DFT results

Within r²SCAN+rVV10+SOC, tetragonal Ba₂AuGa₃Al₄ [P-4m2, no. 115] is found to have a density of states within about 0.4 eV of the Fermi energy of 0.324 states/eV per atom.

Zr on the Hf site (3-fold site) in trigonal Hf₄Bi₂SbP [P-3m1, no. 164] (with 25% zirconium) was studied in rSCAN, where its density of states within about 0.4 eV of the Fermi energy equals 0.308 states/eV per atom.

cubic YB₆ [Pm-3m, no. 221] was studied in SCAN, where its density of states within about 0.4 eV of the Fermi energy equals 0.121 states/eV per atom.

Within r²SCAN+D3(BJ), the neutral H self-interstitial in monoclinic CoC₄N₂H₈O₄ [C2/m, no. 12] (38 atoms/cell) (remark: doubtful) is found to have a theoretical largest Eg near the Fermi energy of 0.850 eV.

In the lab, Cs2Pd3S4 (C2/m) shows a volume of 25.94 Å³/atom (diffraction). orthorhombic Cs₂Pd₃S₄ [Fmmm, no. 69] was studied in PET-OMat-S (machine-learned potential), where its volume equals 28 Å³/atom.

cubic TiVCoAl [F-43m, no. 216] was studied in hybrid DFT (HSE06) (remark: doubtful), where its theoretical energy band gap equals 0.7 eV.

A neutral O vacancy (3-fold site) in MgC2O4 [P21/c] (28-atom cell, from the pure elements) was studied in DFT (PBEsol), where its ΔEf equals 5.5 eV.

Pb on the Si site in hexagonal SiO₂ [P6₃22, no. 182] (site fraction 1/12) was studied in optB88-vdW (remark: doubtful: it includes the strain energy of another functional's geometry), where its energy of substitution equals 7.9 eV.

The (001) surface of UPt [Cmcm] (4.0 Å film) was studied in DFT-LDA, where its density of states within about 0.2 eV of the Fermi energy equals 3.175 states/eV per atom, its spin polarization P close to the Fermi level equals 49.33 % and its maximum local spin moment equals 1.530 Bohr magnetons.

rhombohedral Lu₃Pd₄ [R-3, no. 148] was studied in HISS, where its density of states within about 0.4 eV of the Fermi energy equals 0.356 states/eV per atom.

Within mTASK, the (100) surface of SrMg2Ag4 [I4/mmm] (14.3 Å film) is found to have a theoretical energy band gap of 0.0 eV.

Within hybrid DFT (HSE06), Pd substituting for Pt (next to 10 Pt and 2 W) in WPt8 [I4/mmm] (1 in 24) is found to have a density of states within about 0.4 eV of the Fermi energy of 0.614 states/eV per atom.

Within HLE16, Zr on the vanadium site in orthorhombic NbVO₅ [Pnma, no. 62] (site fraction 1/4) (remark: doubtful: the moment doesn't fit the electron count, so bands are partly filled on this k-mesh) is found to have a net spin magnetisation per cell of 0.601 Bohr magnetons and a maximum local spin moment of 0.251 Bohr magnetons.

The (100) surface of orthorhombic ordered AgTe₀.₅S₀.₅ [Cmc2₁, no. 36] (d_slab = 8.9 Å) was studied in hybrid DFT (HSE06), where its IP equals 5.4 eV.

The (100) surface of tetragonal YTi₂Ga₂ [I4/mmm, no. 139] (d_slab = 4.0 Å) was studied in PBEsol+DMFT, where its largest long-lived d-shell local moment in the paramagnetic state equals 0.682 Bohr magnetons, its largest instantaneous d-electron local moment equals 1.778 Bohr magnetons and its quasiparticle mass renormalization equals 1.432.

Within HISS, a (0001)-oriented film of NbNi₃ (approx. thickness 13 Å, Ta instead of the outermost Nb) is found to have a theoretical energy band gap of 0.0 eV.

Within hybrid DFT (HSE06), Tl substituting for Cd in AgCuCdSiS4 [I-4] (1 in 4) (remark: doubtful: it includes the strain energy of another functional's geometry) is found to have an energy of substitution of 1.6 eV.

Zn on the In site (site 2 of 4) in hexagonal Ni₆CuIn₅ [P-6m2, no. 187] (site fraction 1/15) was studied in r²SCAN+rVV10, where its density of states within about 0.4 eV of the Fermi energy equals 0.532 states/eV per atom.

tetragonal MoIr₂Rh₄Ga [P4/mmm, no. 123] was studied in DFT (r2SCAN), where its crystallographic density Dx equals 14.24 g/cm3, its average nearest-neighbor distance ⟨dNN⟩ equals 2.683 Å, its a equals 5.407 Å, its c equals 3.837 Å, its average distance between Rh and its 12 nearest neighbours equals 2.707 Å and its average distance between Ir and its 12 nearest neighbours equals 2.707 Å.

Mg substituting for Sn in IrSn [P-3m1] (1 in 18) was studied in SOGGA11 (remark: doubtful: it includes the strain energy of another functional's geometry), where its energy of substitution equals 1.0 eV.

The (010) surface of triclinic CdGe₂O₅ [P-1, no. 2] (d_slab = 9.9 Å) was studied in DFT (PBEsol), where its IP equals 6.8 eV.

Within DFT (r2SCAN), Cd on the Mg site in cubic MgLaNi₄ [F-43m, no. 216] (site fraction 1/4) is found to have an energy of substitution of 0.2 eV.

Within DFT (r2SCAN), rhombohedral NaLi₂WO₃F₃ [R3, no. 146] is found to have an average electron effective mass of 5.71 m_0.

Within DFT (r2SCAN), a neutral In vacancy defect (next to 2 As, 1 P and 1 Sb) in monoclinic In₅P₃AsSb [Cm, no. 8] (30 atoms/cell) is found to have a theoretical E_gap (HOMO-LUMO) of 0.120 eV.